ZrTiN2 (space group P4/mmm) / LDA / mean atomic volume 10.6 Å³/atom
RhGe (space group Pm-3m) / PBE / mean atomic volume 14.6 Å³/atom; vs experimental value: RhGe (Pnma): volume 15.01 Å³/atom (diffraction)